Simulation summary

Task: estimate the DFT (PBEsol) result for ordered Ge₀.₅Si₂.₅N₄ [No. 166].
Answer: unit cell dimension a 5.526 angstrom and lattice parameter c 13.60 angstrom

Task: estimate the DFT (PBE) result for TiAu₄ [No. 12].
Answer: unit cell dimension a 9.297 angstrom, b-axis lattice constant 4.013 angstrom and lattice parameter c 6.575 angstrom

Task: estimate the DFT (PBEsol) result for a Ga-for-Al substitution (Ga_Al) in RuNiAl₂ [No. 225] (1 in every 16 substituted).
Answer: unit cell dimension a 5.842 angstrom, average bond length at the dopant site (8 nearest neighbors) 2.528 angstrom and per-atom volume change ΔV/V0 0.116 %

Q: What does DFT (PBEsol) give for a Pb-for-Al substitution (Pb_Al) (next to 2 Ag and 10 Al) in AgAl₆ [No. 12] (16.7% Pb substitution)?
A: The unit cell dimension a is 8.811 angstrom, the b-axis lattice constant is 4.021 angstrom, the lattice parameter c is 7.592 angstrom, the average bond length at the dopant site (12 nearest neighbors) is 3.191 angstrom and the per-atom volume change ΔV/V0 is 16.84 %.

Q: What does DFT (PBE) give for a N-for-O substitution (N_O) in Li₂PdO₂ [No. 71] (1 in every 18 substituted)?
A: The unit cell dimension a is 3.023 angstrom, the b-axis lattice constant is 3.801 angstrom, the lattice parameter c is 9.295 angstrom, the average bond length at the dopant site (6 nearest neighbors) is 2.057 angstrom and the per-atom volume change ΔV/V0 is 0.480 %.

Q: What does r2SCAN meta-GGA give for KCuH₃ [No. 140]?
A: The unit cell dimension a is 5.804 angstrom and the lattice parameter c is 6.930 angstrom.

Task: estimate the DFT (PBE) result for NaNbO₃ (sodium niobate) [No. 160].
Answer: unit cell dimension a 5.628 angstrom, lattice parameter c 6.963 angstrom, ρ_calc 4.274 g/cc, mean distance to the closest neighbouring atom 2.024 angstrom and mean nearest-neighbour (NN) distance of sodium for a coordination number of 12 2.837 angstrom
Experiment gives NaNbO3 (orthorhombic, Pbcm) a density of 4.55 g/cm³.

Task: estimate the DFT (PBEsol) result for a Sc-for-Ta substitution (Sc_Ta) in TaRu [No. 166] (1 in every 16 substituted).
Answer: unit cell dimension a 2.969 angstrom, lattice parameter c 12.49 angstrom, average bond length at the dopant site (12 nearest neighbors) 2.868 angstrom and per-atom volume change ΔV/V0 1.046 %

Task: estimate the DFT (PBE) result for InGa₃Al₂N₆ [No. 8].
Answer: unit cell dimension a 11.97 angstrom, b-axis lattice constant 3.240 angstrom and lattice parameter c 7.713 angstrom

Task: estimate the rev-vdW-DF2 result for Ge2PBr [Pmn21].
Answer: unit cell dimension a 3.766 angstrom, b-axis lattice constant 11.00 angstrom, lattice parameter c 4.523 angstrom, ρ_calc 4.539 g/cc, mean distance to the closest neighbouring atom 2.501 angstrom and average layer spacing d_avg 11.00 angstrom

Q: What does DFT (PBE) give for an As-for-Sb substitution (As_Sb) in zincblende gallium antimonide (1 in every 16 substituted)?
A: The unit cell dimension a is 6.184 angstrom, the average bond length at the dopant site (4 nearest neighbors) is 2.546 angstrom and the per-atom volume change ΔV/V0 is -1.326 %.

Task: estimate the DFT (PBEsol) result for Si₃C [No. 115] (+1.2% biaxial strain in the (001) plane).
Answer: unit cell dimension a 3.454 angstrom and lattice parameter c 4.961 angstrom

Q: What does DFT (PBEsol) give for rosiaite-type strontium metaantimonate?
A: The unit cell dimension a is 5.300 angstrom and the lattice parameter c is 5.370 angstrom.
In experiments on SrSb2O6 (P-31m), a = 5.272, c = 5.366 Å (294 K, diffraction).

Task: estimate the r2SCAN meta-GGA result for a C-for-Ge substitution (C_Ge) in ordered Sn₀.₂₅Si₀.₂₅Ge₀.₅ [No. 115] (1 in every 16 substituted).
Answer: unit cell dimension a 4.057 angstrom, lattice parameter c 5.790 angstrom, average bond length at the dopant site (4 nearest neighbors) 2.138 angstrom and per-atom volume change ΔV/V0 -3.804 %

Q: What does rVV10 give for a Sn-for-Sb substitution (Sn_Sb) in hexagonal GST (25% Sn substitution)?
A: The unit cell dimension a is 4.333 angstrom, the lattice parameter c is 17.38 angstrom, the average bond length at the dopant site (6 nearest neighbors) is 3.193 angstrom and the per-atom volume change ΔV/V0 is -0.660 %.

Task: estimate the DFT (PBEsol) result for a Sn-for-Ga substitution (Sn_Ga) (site 5 of 5) in GaVC₂ [No. 1] (1 in every 10 substituted).
Answer: unit cell dimension a 3.289 angstrom, b-axis lattice constant 5.602 angstrom, lattice parameter c 13.13 angstrom, average bond length at the dopant site (4 nearest neighbors) 2.141 angstrom and per-atom volume change ΔV/V0 1.275 %

Task: estimate the DFT (PBEsol) result for macedonite (lead titanate).
Answer: unit cell dimension a 3.875 angstrom
Experiment gives it a = 3.904, c = 4.15 Å (tetragonal perovskite, 298 K).

Task: estimate the r2SCAN+D3(BJ) result for an As-for-Se substitution (As_Se) (site 3 of 4) in TaNbW₂Se₈ [No. 25] (1 in every 16 substituted).
Answer: unit cell dimension a 3.381 angstrom, b-axis lattice constant 12.94 angstrom, lattice parameter c 5.841 angstrom, average bond length at the dopant site (3 nearest neighbors) 2.554 angstrom and per-atom volume change ΔV/V0 -0.124 %

Task: estimate the DFT (PBEsol) result for LaCu₂In [No. 225].
Answer: unit cell dimension a 6.775 angstrom
When it is measured, a = 6.856 Å (diffraction).

Q: What does DFT (PBE) give for Ga5AlAs6 [Cm]?
A: The unit cell dimension a is 7.057 angstrom, the b-axis lattice constant is 12.22 angstrom, the lattice parameter c is 7.056 angstrom, the ρ_calc is 4.775 g/cc, the mean distance to the closest neighbouring atom is 2.491 angstrom and the angle β between the conventional lattice vectors a and c is 109.5 degrees.

Q: What does DFT (PBE) give for a Sb-for-Se substitution (Sb_Se) (site 3 of 3) in ordered CdSe₀.₅Te₀.₅ [No. 8] (11.1% Sb substitution)?
A: The unit cell dimension a is 15.15 angstrom, the b-axis lattice constant is 4.551 angstrom, the lattice parameter c is 12.80 angstrom, the average bond length at the dopant site (4 nearest neighbors) is 2.790 angstrom and the per-atom volume change ΔV/V0 is 0.929 %.

Task: estimate the DFT (PBEsol) result for a C-for-N substitution (C_N) in MoN (molybdenum mononitride) [No. 194] (1 in every 16 substituted).
Answer: unit cell dimension a 2.837 angstrom, lattice parameter c 11.30 angstrom, average bond length at the dopant site (6 nearest neighbors) 2.151 angstrom and per-atom volume change ΔV/V0 0.229 %

Task: estimate the DFT (PBEsol) result for a Sn-for-Bi substitution (Sn_Bi) in RbKTl₄Bi₂ [No. 166] (25% Sn substitution).
Answer: unit cell dimension a 5.651 angstrom, lattice parameter c 27.58 angstrom, average bond length at the dopant site (8 nearest neighbors) 3.432 angstrom and per-atom volume change ΔV/V0 -1.557 %

Q: What does rev-vdW-DF2 give for tungstenite (tungsten disulfide) [No. 194]?
A: The unit cell dimension a is 3.170 angstrom, the lattice parameter c is 12.40 angstrom, the ρ_calc is 7.631 g/cc, the mean distance to the closest neighbouring atom is 2.416 angstrom and the average layer spacing d_avg is 6.200 angstrom.
In experiments on it, a = 3.153, c = 12.323 Å (diffraction) and the density is 7.5 g/cm³ (C7).